Formula, Symmetry, System, observed, Theory, Remark, Result
Cu3SbS4, "P-43m, #215", "under biaxial strain of -3% in the (110) plane, other dimensions fixed", -, DFT-PBEsol, -, electronic density of states near the Fermi level (within about 0.2 eV) 0.557 states/eV per atom; total energy per atom referenced to zero strain 7.805 meV per atom; avg. in-plane stress (+ = tension) -2.196 GPa
Ti2WSi2C5, "R3m, #160", -, -, DFT-PBEsol, -, electronic density of states near the Fermi level (within about 0.2 eV) 0.333 states/eV per atom
GaFe6Ge, "P4/mmm, #123", -, -, LDA (VWN), -, electronic density of states near the Fermi level (within about 0.2 eV) 0.582 states/eV per atom; spin polarization near the Fermi level -65.93 %; maximum local spin moment 2.307 μ_B
L10 AuCu, P4/mmm, +0.8% uniaxial strain along [110], -, DFT-HSE06, -, electronic density of states near the Fermi level (within about 0.2 eV) 0.244 states/eV per atom
CoCuAl, I4mm, -, -, DFT (LDA), -, electronic density of states near the Fermi level (within about 0.2 eV) 0.508 states/eV per atom; mean magnitude of the group velocity on the Fermi surface 3.681 10⁵ m/s
GaCu2AgTe4, "I-42m, #121", -, -, DFT-PBEsol, -, electronic density of states near the Fermi level (within about 0.2 eV) 0.582 states/eV per atom
LuAlC, Cmcm, -, -, DFT-PBEsol, -, electronic density of states near the Fermi level (within about 0.2 eV) 0.123 states/eV per atom
TaTi5, "P-62m, #189", -, -, DFT-r2SCAN, -, electronic density of states near the Fermi level (within about 0.2 eV) 1.338 states/eV per atom
NiCoCeP2, "P4/nmm, #129", -, -, SOGGA, -, electronic density of states near the Fermi level (within about 0.2 eV) 0.584 states/eV per atom
PtLaCd2, "Cmcm, #63", -, -, optB88-vdW, -, electronic density of states near the Fermi level (within about 0.2 eV) 0.441 states/eV per atom
Te3Se4, "C2/m, #12", at 6 GPa, -, vdW-DF3-opt2, -, electronic density of states near the Fermi level (within about 0.2 eV) 0.386 states/eV per atom
UTi2, Fd-3m, -, -, DFT (LDA), -, electronic density of states near the Fermi level (within about 0.2 eV) 2.103 states/eV per atom
Cu2AlYO2Se2, "P4mm, #99", -, -, DFT-r2SCAN, -, electronic density of states near the Fermi level (within about 0.2 eV) 0.051 states/eV per atom
Ti6Y2N, P-3m1, -, -, DFT (LDA), "doubtful: the average over energy may be far from the value at the Fermi level itself, and can even change the other way", electronic density of states near the Fermi level (within about 0.2 eV) 1.244 states/eV per atom
Co2B, "I4/mcm, #140", +2.4% (001) biaxial strain, "unstrained Co2B (I4/mcm): ordered moment 0.764 μB (for Co, saturation magnetization)", DFT (LDA), -, "electronic density of states near the Fermi level (within about 0.2 eV) 1.235 states/eV per atom; spin polarization near the Fermi level -47.63 %; maximum local spin moment 0.787 μ_B; magnetocrystalline anisotropy energy (MAE, easy axis positive) -0.057 meV per atom; Ku -1.100 MJ/m³; orbital magnetic moment of the most magnetic element 0.027 μ_B"
Pd4NiCuSn2, Pmmm, -, -, DFT-PBEsol, -, electronic density of states near the Fermi level (within about 0.2 eV) 0.389 states/eV per atom; shear modulus (VRH average) 60.49 GPa; Hill-averaged Young's modulus 162.5 GPa; Poisson's ratio (Hill) 0.344; longitudinal wave speed cL in a polycrystal 4.805 km/s; aggregate shear-wave velocity VS 2.346 km/s
In2Ni3PtZr2, "P-4m2, #115", -, -, DFT (LDA), -, electronic density of states near the Fermi level (within about 0.2 eV) 0.737 states/eV per atom
TiPt2S2Se4, P3m1, at 0.5 GPa, -, r2SCAN+D3(BJ), -, electronic density of states near the Fermi level (within about 0.2 eV) 0.223 states/eV per atom
Ag2CoLa4, "C2/m, #12", at 8 GPa, -, DFT-PBEsol, "doubtful: the average over energy may be far from the value at the Fermi level itself, and can even change the other way", electronic density of states near the Fermi level (within about 0.2 eV) 0.923 states/eV per atom
IrZrSr2O6, "C2/m, #12", at 4 GPa, -, DFT (LDA), -, electronic density of states near the Fermi level (within about 0.2 eV) 0.538 states/eV per atom; maximum local spin moment 0.000 μ_B
GaInCd2Ag2, "Pm, #6", +2.4% (001) biaxial strain, -, DFT-PBEsol, -, electronic density of states near the Fermi level (within about 0.2 eV) 0.325 states/eV per atom; total energy per atom referenced to zero strain 6.161 meV per atom; avg. in-plane stress (+ = tension) 2.067 GPa
Co3CuAl4, P2/m, +3.6% uniaxial strain along [001], -, LAK, -, electronic density of states near the Fermi level (within about 0.2 eV) 0.483 states/eV per atom
Y5O, "R-3m, #166", -, -, optPBE-vdW, -, electronic density of states near the Fermi level (within about 0.2 eV) 0.939 states/eV per atom
CoPt3Ni4, Imm2, -1% biaxial strain in the (100) plane, -, HISS, "doubtful: the cells may be in different spin or electronic states, so their differences needn't come from the stated change", electronic density of states near the Fermi level (within about 0.2 eV) 0.249 states/eV per atom; spin polarization near the Fermi level -30.74 %; maximum local spin moment 2.483 μ_B